Computed values

With DFT (LDA), we obtain for Zn2Cd2SeTe3 in Amm2 a theoretical band gap of 0.3 eV.

With HSE06+D3, we obtain for CO2 in Pbcn (-1.5% biaxial strain in the (100) plane) a theoretical band gap of 8.4 eV.

Calculations on monoclinic Cl$_{6}$MgZn$_{2}$ in C2/m, monoclinic ((001) biaxial strain, ε = -0.75%) with PBE0 yield a theoretical band gap of 6.7 eV.

With DFT (PBEsol), we obtain for orthorhombic Mo$_{4}$NiTa in Cmmm, orthorhombic a theoretical band gap of 0.0 eV.

With PBE0, we obtain for orthorhombic Ba$_{4}$S$_{8}$SbY in Cmmm, orthorhombic a theoretical band gap of 2.0 eV.

Calculations on tetragonal CTe$_{2}$ in P4$_{2}$/mnm, tetragonal with evGW0@r2SCAN yield a theoretical band gap of 2.2 eV.

With DSH, we obtain for rhombohedral Ge$_{2}$O$_{6}$SrZn in R$\bar{3}$, rhombohedral a theoretical band gap of 6.8 eV.

Calculations on Rb2Cu2TiS4 in P42/mcm (-0.5% biaxial strain in the (001) plane) with TPSS yield a theoretical band gap of 1.7 eV. When unstrained Rb2Cu2TiS4 (P42/mcm) is measured, the optical gap is 2.19 eV (at an unstated temperature, from optical measurements).